At the r2SCAN+D3(BJ)-ATM level, Sr2ScO3Cl (P4/nmm) (-1.5% uniaxial strain along [110]) shows a direction-averaged optical dielectric constant of 3.575 and a long-wavelength refractive index n_∞ averaged over polarisation directions of 1.891. At the r²SCAN level, La4Zn4AsP3 (Imm2) shows a ΔH_f of -1.0 eV per atom. According to r²SCAN, RuPdGa2 (Fm-3m) has a ΔH_f of -0.5 eV per atom. According to CHGNet 0.3.0 (machine-learned potential), Sb (P4/mmm) has a volume of 30 Å3/atom. In experiments on Sb (R-3m), the volume is 30.20 Å³/atom (diffraction).